DFT results

With LDA, we obtain for Hf₃RuCN₃ [Pm3̄m] (remark: doubtful: it includes the strain energy of another functional's geometry) a formation energy of -1.3 eV per atom.

Calculations on Hf₂CS [R3̄m] with PBEsol yield a density of states within about 0.2 eV of the Fermi level of 0.319 states/eV per atom, a mean Fermi velocity of 4.291 10⁵ m/s, a shear modulus (Hill average) of 107.8 GPa, a Young's modulus (Hill average) of 269.0 GPa, a Drude plasma energy (mean over directions) of 3.712 eV and a Drude plasma energy (in the basal plane) of 4.362 eV.

Calculations on YIrH₆ [R3̄m] with PBEsol yield an elastic constant C13 of 49.19 GPa, an elastic constant C33 of 146.0 GPa, an elastic constant C44 of 40.71 GPa, a Poisson's ratio (Hill average) of 0.253, a longitudinal speed of sound in a polycrystal of 4.596 km/s and a transverse speed of sound in a polycrystal of 2.644 km/s.

With LDA, we obtain for CaMnRhP₂ [I4̄m2] (-0.5% uniaxial strain along [100]) a density of states within about 0.2 eV of the Fermi level of 0.433 states/eV per atom, an energy relative to the unstrained cell of 0.294 meV/atom and a uniaxial stress, positive in tension of -1.245 GPa.

With HISS, we obtain for MoPt₂ [Immm] (+0.8% biaxial strain in the (100) plane) a lowest optical phonon at the zone centre (negative if imaginary) of 112.6 cm⁻¹.

Calculations on Ti₅W₃ [P4/mmm] with PET-OMAD-S (machine-learned potential) yield an elastic constant C44 of 17.47 GPa, a Poisson's ratio (Hill average) of 0.429, a longitudinal speed of sound in a polycrystal of 4.061 km/s, a transverse speed of sound in a polycrystal of 1.431 km/s and an elastic Debye temperature of 192.6 K.

Calculations on NbPt₂Cu [Pmmm] (on the lattice of WPt2Cu) with r2SCAN yield a density of states within about 0.2 eV of the Fermi level of 0.495 states/eV per atom and a mean Fermi velocity of 6.079 10⁵ m/s.

Calculations on B3As2Sb [Imm2] (+3% uniaxial strain along [010]) with optB88-vdW yield a computed band gap of 0.8 eV.

With r2SCAN, we obtain for InNiSb [F4̄3m] a lattice constant a of 6.223 Å, a density of 8.139 g/cm³ and a mean distance to the nearest neighbour of 2.695 Å.

Calculations on TiBiSe2 [P-6m2] with PET-OMat-S (machine-learned potential) yield a lowest optical phonon at the zone centre (negative if imaginary) of 38.32 cm⁻¹.

With PET-MAD-S 1.6 (machine-learned potential), we obtain for Al₄NPAs₂ [P4̄2m] (+2% biaxial strain in the (001) plane) a lowest optical phonon at the zone centre (negative if imaginary) of 123.3 cm⁻¹.

Calculations on TaNbAsP [Imm2] with r2SCAN yield a volume of 17 Å³ per atom.

Calculations on pyrite palladium diselenide (+2.25% biaxial strain in the (001) plane, other dimensions held) with PBEsol yield a mean distance to the nearest neighbour of 2.493 Å and a longest distance from Se to its first shell of neighbours of 2.632 Å.

With PBEsol, we obtain for NbMo₂RuN₄ [P3m1] a phonon-limited resistivity at 300 K of 56 μΩ cm.

Calculations on MnCoRuSn [Pmmm] with HSE06 (remark: doubtful) yield a lowest optical phonon at the zone centre (negative if imaginary) of 112.3 cm⁻¹.

Calculations on TiMoNiAl [F4̄3m] with HSE06 yield a lowest optical phonon at the zone centre (negative if imaginary) of 190.9 cm⁻¹.

Calculations on KScS2 [P-3m1] with OFR2 yield an electron effective mass of 0.83 electron masses.

Calculations on In4GaAs3Sb2 [R3m] (at 6 GPa) with PBEsol yield a computed band gap of 0.0 eV.

Calculations on silica (SiO₂) [Cc] (-0.8% biaxial strain in the (010) plane) with non-SCC DFTB (tight binding) yield an energy relative to the unstrained cell of 0.439 meV/atom and a mean in-plane stress, positive in tension of -0.615 GPa.

Calculations on Mg₂AuAg [Fm3̄m] (started as I4/mmm) with OFR2 yield a density of states within about 0.2 eV of the Fermi level of 0.272 states/eV per atom, a mean Fermi velocity of 12.54 10⁵ m/s and an energy relative to the Fm-3m structure of -2.42 meV/atom.

With LDA, we obtain for VPd [P4/mmm] a density of states within about 0.2 eV of the Fermi level of 0.901 states/eV per atom, a mean Fermi velocity of 3.944 10⁵ m/s, a shear modulus (Hill average) of 114.0 GPa, a Young's modulus (Hill average) of 295.0 GPa, an elastic constant C11 of 464.1 GPa and an elastic constant C12 of 83.50 GPa.

With PBEsol, we obtain for Sc₈Zr₂MgZn [I4/mmm] (remark: without LO-TO splitting) a highest zone-center phonon of 287 cm⁻¹.

Calculations on Ba3SrC8 [C2] with HSE06 yield a lowest optical phonon at the zone centre (negative if imaginary) of 46.32 cm⁻¹.

With PBEsol, we obtain for ScYAl₂N₄ [P2/m] (remark: doubtful) a static dielectric constant of 37.

With PBEsol, we obtain for Li₂HgBr₄ [I4̄2m] (at 0.5 GPa) a static dielectric constant of 7.

Calculations on wolframite-type MgMoO4 [P2/c] with DD-r²SCANH yield a computed band gap of 4.7 eV. Measurements on MgMoO4 (C2/m) find an optical gap of 4.97 eV (the energy at which the edge's Urbach tails converge, from 100 to 500 K, by optical absorption, on a single crystal).

Calculations on ordered Ba₀.₂₅Sr₀.₇₅S [P4/mmm] with DD-r²SCANH yield a computed smallest direct gap of 4.106 eV.

With AM05+SOC, we obtain for MgVO₂ [C2/m] (+1% uniaxial strain along [100]) a largest spin moment on one atom of 2.252 μB and a largest orbital moment on one atom, in size of 0.032 μB.

With PBEsol, we obtain for La2CuAgGe2 [P-6m2] a resistivity times mean free path, ρλ (in the basal plane) of 41.69 10⁻¹⁶ Ω m², a resistivity times mean free path, ρλ (along c) of 108.6 10⁻¹⁶ Ω m², a Poisson's ratio (Hill average) of 0.259, a longitudinal speed of sound in a polycrystal of 4.441 km/s, a transverse speed of sound in a polycrystal of 2.534 km/s and an elastic Debye temperature of 297.9 K.

Calculations on In₂Al₂PAs₃ [P3m1] with r2SCAN yield a lowest optical phonon at the zone centre (negative if imaginary) of 38.84 cm⁻¹, a mean lattice thermal conductivity at 300 K of 16.61 W/(m K), a lattice thermal conductivity across the c axis at 300 K of 19.42 W/(m K), a lattice thermal conductivity along the c axis at 300 K of 10.99 W/(m K) and a mean lattice thermal conductivity at 300 K with a single isotope of each element of 16.63 W/(m K).

With LDA+SOC, we obtain for NaCeSe2 [R-3m] a computed band gap of 0.0 eV.

Calculations on BaCa₂O₃ [Immm] with HSE06 yield a volume of 17 Å³ per atom.